Computed values

Crystal; Symmetry; Case; Theory; Remark; Highest optical phonon frequency at Γ [cm⁻¹]; measured
wurtzite Si0.5Ge0.5; P6_3mc, No. 186; -; PBE; without LO-TO splitting; 398; Si0.5Ge0.5 (diamond-type random alloy, Fd-3m): highest zone-centre phonon 490 cm⁻¹ (film, 300 K, Raman scattering)
CuAu-ordered CuInSe2; -; -; optB88-vdW; without LO-TO splitting; 195; CuInSe2 (I-42d): highest zone-centre phonon 212 cm⁻¹ (unpolarised far-infrared reflectivity)
La2CrO4; I4/mmm, No. 139; -; SevenNet-l3i5 (machine-learned potential); without LO-TO splitting; 682; -
TiCoSi; P-62m; -; SevenNet-0 (machine-learned potential); without LO-TO splitting; 396; -
GeTaCSn; Pmm2, No. 25; -; MACE-MPA-0 (machine-learned potential); "doubtful: it relaxed to a cell whose proportions differ from the given one's by over 8%; without LO-TO splitting"; 430; -
PbSiO3; Pm-3m, No. 221; cell parameters taken from PbGeO3; PBEsol; without LO-TO splitting; 449; -
Y2ScBN4; Cm, No. 8; -; MACE-MPA-0 (machine-learned potential); without LO-TO splitting; 1570; -
cristobalite-type BPO4; I-4, No. 82; -; PBEsol; without LO-TO splitting; 1098; -
CaMgS2; R-3m, No. 166; -; PBE; without LO-TO splitting; 307; -
HfIrSi; P-62m, No. 189; -; PBEsol; without LO-TO splitting; 403; -
Pb2ZrTiO6; Amm2; -; MACE-MPA-0+D3(BJ) (machine-learned potential); without LO-TO splitting; 703; -
Pb2TiSnO6; P4/mmm; -; MACE-MPA-0 (machine-learned potential); without LO-TO splitting; 704; -
Cu6InBi; Pmm2, No. 25; -; PET-MAD-S 1.6 (machine-learned potential); without LO-TO splitting; 208; -
matlockite-type CaHBr; -; +2% equibiaxial strain in (001), other strain components zero; revPBE+D3(BJ); "doubtful: it relaxed to a cell whose proportions differ from the given one's by over 8%; without LO-TO splitting"; 987; -
Cs2LiSbI6; Fm-3m, No. 225; -; WC; without LO-TO splitting; 234; -
ThSb2; P4/nmm; -0.75% biaxial strain in the (110) plane; PBEsol; without LO-TO splitting; 152; -
antifluorite Mg2Ge; Fm-3m, No. 225; -; MS2; without LO-TO splitting; 255; -
MnCo3PbSi3; R3; -; MACE-MPA-0 (machine-learned potential); without LO-TO splitting; 360; -
ordered GaTe0.5Se0.5; -; 2D sheet, εyy = +2%, other strain components zero, y in-plane and ⊥ shortest lattice vector; SevenNet-l3i5+D3(BJ) (machine-learned potential); without LO-TO splitting; 261; -
Na3In; Fm-3m; on the lattice of Na3Hg; PBEsol; without LO-TO splitting; 154; -
AsSbI6; -; sheet; PBE; without LO-TO splitting; 187; -
HgBi2; P6/mmm, No. 191; -; PBE; without LO-TO splitting; 82; -
ordered Hg0.5Zn0.5S; P-6m2, No. 187; -; MACE-MPA-0 (machine-learned potential); without LO-TO splitting; 258; -
Pb2SnZrO6; P4/mmm, No. 123; -; SevenNet-l3i5 (machine-learned potential); without LO-TO splitting; 712; -
NiAs-type TiAs; P6_3/mmc, No. 194; biaxially strained by -0.8% in the (0001) plane; PET-MAD-S 1.6 (machine-learned potential); without LO-TO splitting; 274; -
MoTe2; -; 2D sheet, biaxial strain ε∥ = -1%; PBE; without LO-TO splitting; 282; -
CoZnAl; F-43m; -; MACE-MPA-0 (machine-learned potential); without LO-TO splitting; 268; -
ordered Cd0.5Hg0.5Te; P3m1, No. 156; -; PET-MAD-S 1.6 (machine-learned potential); without LO-TO splitting; 142; -
marcasite-type RuSb2; Pnnm; +2.4% biaxial strain in the (001) plane; PBE; without LO-TO splitting; 211; -
Cu4Ti3Al; Im-3m, No. 229; -; MACE-MPA-0 (machine-learned potential); without LO-TO splitting; 261; -
La2AgCuGe4; P-4m2, No. 115; -; MACE-MPA-0 (machine-learned potential); without LO-TO splitting; 180; -
ZnAl2; I4/mmm, No. 139; at 4 gigapascals; PBE; without LO-TO splitting; 292; -